Compound	Space group	System	Theory	Remark	Result	experiment
Ga<sub>2</sub>Pd<sub>3</sub>Ti<sub>3</sub>B	No. 38	-	PET-OMat-S (machine-learned potential)	without LO-TO splitting	top optical phonon 470 cm⁻¹	-
WVS2Se2	P3m1	-1% equibiaxial strain in (0001)	PBE+rVV10L	-	net moment 0.14 μB per atom	-
Ta<sub>2</sub>Hf	No. 227	same cell size and shape as HfV<sub>2</sub>	DFT (PBE)	without LO-TO splitting	top optical phonon 328 cm⁻¹	-
NbSrO<sub>3</sub>	No. 140	-	SevenNet-l3i5 (machine-learned potential)	-	energy relative to the Pm-3m structure -3.73 meV/atom	-
omega-Nb	P6/mmm	-	EAM (force field)	-	volume 18.5 Å³ per atom	Nb (Im-3m): volume = 18.07 Å³/atom (diffraction)
Al<sub>2</sub>S<sub>3</sub>	No. 9	same cell size and shape as Ga<sub>2</sub>S<sub>3</sub>	HSE06@PBE	-	theoretical smallest direct gap 4.016 eV	unstrained Al2S3 (α, P61): band gap = 4.1 eV (300 K)
orthorhombic PtSi	No. 62	-1.2% isotropic strain within the (001) plane	PET-OMat-S (machine-learned potential)	-	volume 15.1 Å³ per atom	unstrained PtSi (Pnma): volume = 14.79 Å³/atom (diffraction)
wurtzite CdS	P63mc	-2.4% uniaxial strain along [11-20], other dimensions held	DFT (PBEsol)	doubtful	mean electronic relative permittivity 6.260; long-wavelength refractive index (mean over directions) 2.502	unstrained CdS (P63mc): electronic permittivity = 5.3; unstrained CdS (greenockite, P63mc): refractive index = 2.5